First-principles data

Mo12Co3Ir in Fm-3, #202 was studied in SevenNet-0 (machine-learned potential), where its volume equals 15.0 Å^3/atom.
Within PET-OMat-S (machine-learned potential), Zr3TaC2N2 in R-3m (-1% biaxial strain in the (0001) plane) is found to have a volume of 12.0 Å^3/atom.
Within MACE-MPA-0 (machine-learned potential), Ti3Mo2Al in P4/mmm, #123 (at 4 GPa) is found to have a volume of 15.7 Å^3/atom.
Si7C in Pm, #6 (at 10 GPa) was studied in PET-OMat-S (machine-learned potential), where its volume equals 16.1 Å^3/atom.
ZrNbCN in Pmma was studied in SevenNet-0 (machine-learned potential), where its volume equals 11.9 Å^3/atom.
LaYAl2O6 in Imm2 (-1.6% uniaxial strain along [100]) was studied in r2SCAN, where its volume equals 10.4 Å^3/atom.
Within r2SCAN, MnGe4 in Fmmm, #69 is found to have a volume of 17.8 Å^3/atom.
Within r2SCAN+D3(BJ), AuCl3 in P21/c, #14 (biaxially strained by +0.5% in the (001) plane) is found to have a volume of 26.0 Å^3/atom. Experimentally, unstrained AuCl3 (P21/c) has a volume of 26.81 Å³/atom (diffraction).
C2H5O3Re in P21/c, #14 (at 6 GPa) was studied in HSE06+D3, where its volume equals 8.7 Å^3/atom. When C2H5O3Re (P21/c) at ambient pressure is measured, the volume is 11.16 Å³/atom (150 K, diffraction).
Within r2SCAN+rVV10, CeFeGe2 in Cmcm, #63 is found to have a volume of 18.0 Å^3/atom.
Within PET-OMat-S (machine-learned potential), Ta2Mo8AlNi in P-1, #2 is found to have a volume of 15.8 Å^3/atom.
Within PET-MAD-S 1.6+D3(BJ) (machine-learned potential), β-BeO is found to have a volume of 7.0 Å^3/atom. When BeO (P42/mnm) is measured, the volume is 6.97 Å³/atom (diffraction).
Within PBEsol, TaNbAgCo3 in R3m, #160 is found to have a volume of 13.5 Å^3/atom.
WIr4Ag3 in I4/mmm, #139 was studied in TM, where its volume equals 15.2 Å^3/atom.
MgNiSn2O6 in R3, #146 (AFM, alternating (10-10) planes) was studied in r2SCAN50, where its volume equals 10.8 Å^3/atom.
Al3B3Sb4As2 in P3m1 (-2.4% biaxial strain in the (0001) plane) was studied in PET-OMAD-S (machine-learned potential), where its volume equals 20.6 Å^3/atom.
ordered In0.25Ga0.75N in R3m, #160 was studied in SCAN+rVV10, where its volume equals 12.3 Å^3/atom.
Mg2ZrGeO6 in R3 was studied in TPSS, where its volume equals 10.7 Å^3/atom.
Within rev-vdW-DF2, bcc Hf is found to have a volume of 21.9 Å^3/atom. Measurements on Hf (P63/mmc) find a volume of 22.38 Å³/atom (diffraction).
MgPbSnTe3 in P3m1, #156 was studied in LDA, where its volume equals 29.2 Å^3/atom.
Within rev-vdW-DF2, GaS in R-3m (at 1 GPa) is found to have a volume of 21.2 Å^3/atom. When GaS (P63/mmc) at ambient pressure is measured, the volume is 21.57 Å³/atom (diffraction).
Within rev-vdW-DF2, TaSe2 in R-3m, #166 is found to have a volume of 22.3 Å^3/atom. Experiment gives TaSe2 (P63/mmc) a volume of 21.67 Å³/atom (diffraction).
Gd2CuO4 in I4/mmm, #139 (at 4 GPa) was studied in PBEsol, where its volume equals 12.2 Å^3/atom. As measured, Gd2CuO4 (I4/mmm) at ambient pressure has a volume of 12.85 Å³/atom (diffraction).
Within r2SCAN, Ag2HgGeSeTe3 in P1, #1 is found to have a volume of 30.7 Å^3/atom.